DFT results

| formula | space group | case | functional | remark | result | experimental value |
|---|---|---|---|---|---|---|
| C3H3N7S3 | P-1, #2 | - | rVV10 | doubtful | hole effective mass mh* harmonically averaged over directions 5.841 mₑ | - |
| L10 CoPt | P4/mmm, #123 | (001) in-plane biaxial strain of +1.5% | rSCAN | - | magnetization M 1.23 μB per atom | unstrained CoPt (P4/mmm): net moment = 1.2 μB/atom |
| C14H4S12 | P-1 | +2.4% biaxial strain in the (010) plane | HSE06+D3(BJ) | - | me* 2.62 mₑ | - |
| Ag3NpO4 | Fmmm, #69 | - | DFT-HSE06 | doubtful | calculated band-gap energy 1.17 eV | - |
| Ag2GaInO4 | P-31m, #162 | - | MACE-MPA-0 (machine-learned potential) | - | Hill-averaged shear modulus GH 40.70 GPa; isotropic Young's modulus in the Voigt–Reuss–Hill (VRH) scheme 109.1 GPa; ω_max(Γ) of the simulation cell 598.7 cm-1; energy relative to the ordered P-3m1 structure -22.77 meV per atom; ν_VRH 0.340; vL (polycrystal) 4.919 km s⁻¹ | - |
| AsAu3Se4 | P-43m, #215 | - | MACE-MPA-0 (machine-learned potential) | - | K0 53 GPa | - |
| γ-TiAl | P4/mmm | - | DFT-r2SCAN | - | volume per atom 16.1 A^3/atom | - |
| NaTe | P63/mmc, #194 | pressure: 0.5 GPa | DFT-PBEsol | - | DOS within ~0.4 eV of EF 0.404 states/eV per atom; Hill-averaged shear modulus GH 10.01 GPa; isotropic Young's modulus in the Voigt–Reuss–Hill (VRH) scheme 26.70 GPa; ν_VRH 0.334 | - |
| Li3O4Sb | C2/m, #12 | - | DFT-r2SCAN | doubtful | hole effective mass mh* harmonically averaged over directions 2.165 mₑ | - |
| Nb7Ni6 | R-3m | at 5 GPa | DFT-r2SCAN | - | relative volume variation -2.236 % | - |
| HfMn2Ni9 | P4/mmm, #123 | ε_[100] = -0.75%, uniaxial | r²SCAN+rVV10 | - | magnetization M 0.93 μB per atom | - |
| AgKO2 | Pmmm, #47 | - | PBEsol+D3(BJ) | - | hole effective mass mh* harmonically averaged over directions 1.666 mₑ | - |